compound; space group; case; theory; remark; result; measured
BaMnOsO6 (barium manganese osmium oxide); #149; (0001) in-plane biaxial strain of -4.5%; SCAN; -; maximum atom-resolved spin moment 2.700 Bohr magnetons; -
Lu2Pd3ZnSi4 (lutetium palladium zinc silicide); #115; -; PBEsol; doubtful; N(E) within ~0.2 eV of E_F 0.311 states/eV per atom; -
AlAsGa3Sb3; #156; (0001) in-plane biaxial strain of -2%; PET-OMat-S (machine-learned potential); -; "energy difference ΔE with respect to the unstrained lattice 8.482 meV per atom; average of the two in-plane principal stresses (tension taken as positive) -2.429 GPa"; -
CrSn4C5 (chromium tin carbide); #156; -; r2SCAN; -; calculated band gap E_g 0.00 eV; -
intermetallic CuCoAl2; #123; -; PBEsol; -; Θ_D (elastic) 500.8 K; -
CaGe2; P42/mnm; -; PBEsol; -; N(E) within ~0.2 eV of E_F 0.390 states/eV per atom; -
intermetallic YRu4Pb6; #121; -; PET-OMat-S (machine-learned potential); -; mean atomic volume 23.3 Å3/atom; -
Hf2Ag2ZnF14 (hafnium silver zinc fluoride); #12; under 7.5 GPa pressure; PBEsol; -; mean atomic volume 12.4 Å3/atom; -
urea phase IV (CH4N2O); -; under 1 GPa pressure; r²SCAN+D3(BJ); -; m_h* (harmonic average over directions) 3.926 m_e; -
AlNb2Mo; Immm; -; LDA; -; mean atomic volume 16.1 Å3/atom; -
Ba4SbSe8Y; #65; -; PBEsol; -; mean atomic volume 31.9 Å3/atom; -
AsBrSe; #186; -; r²SCAN+D3(BJ); -; bulk elastic modulus 29 GPa; -
TiSe2; R-3m; -; r²SCAN+rVV10; -; "N(E) within ~0.2 eV of E_F 0.222 states/eV per atom; mean carrier speed at the Fermi energy 3.491 10⁵ m/s"; -
HfZrPd6; P4/mmm; -; LDA; doubtful: the average over energy may be far from the value at the Fermi level itself, and can even change the other way; N(E) within ~0.4 eV of E_F 0.660 states/eV per atom; -
intermetallic Ti2Cu3; #129; +2.25% [100]/[001] shear strain; EAM (force field); doubtful: it relaxed to a cell whose proportions differ from the given one's by over 8%; "energy difference ΔE with respect to the unstrained lattice 1.699 meV per atom; shearing stress 1.723 GPa"; -
defect chalcopyrite CdAl2S4; I-4; -; r2SCAN; doubtful; m_h* (harmonic average over directions) 1.881 m_e; -
Al3As2CuSe2; #115; -; r2SCAN; -; "second-order elastic constant C13 56.87 GPa; second-order elastic constant C33 105.2 GPa; second-order elastic constant C44 47.85 GPa; VRH Poisson's ratio 0.284; polycrystalline P-wave velocity 5.429 km s⁻¹; isotropic aggregate V_S 2.981 km s⁻¹"; -
Mg2S2Te3Zn3; #160; -2% [1-100] uniaxial strain; HSE06; -; mean atomic volume 26.4 Å3/atom; -
Bi2Se3 (bismuth selenide); #164; -; rev-vdW-DF2; -; mean atomic volume 29.8 Å3/atom; Bi2Se3 (R-3m): volume = 28.38 Å³/atom (diffraction)
LaAu2GeSb; P4/nmm; -; r2SCAN; -; "volumetric mass density 10.45 g cm⁻³; mean NN distance 2.808 Å; unit-cell edge length a 4.684 Å; average Au-site bond length (first coordination sphere) 2.682 Å"; -
Cs2I6Po; #225; (110) in-plane biaxial strain of +1.5%; r2SCAN; without LO-TO splitting; maximum zone-center phonon frequency (no LO-TO splitting) 137 cm^-1; -
ZrFeH (zirconium iron hydride); #51; -; SevenNet-l3i5 (machine-learned potential); -; bulk elastic modulus 182 GPa; -
intermetallic Nb6WPd; #139; -; HSE06; -; bulk elastic modulus 206 GPa; -
Ba2Bi2O7; C2/m; -3.6% biaxial strain in the (010) plane, other dimensions held; r2SCAN; -; "mean NN distance 2.084 Å; shortest bond length from Ba to its first coordination sphere 2.500 Å; first-shell Ba bond distance (max.) 2.687 Å"; -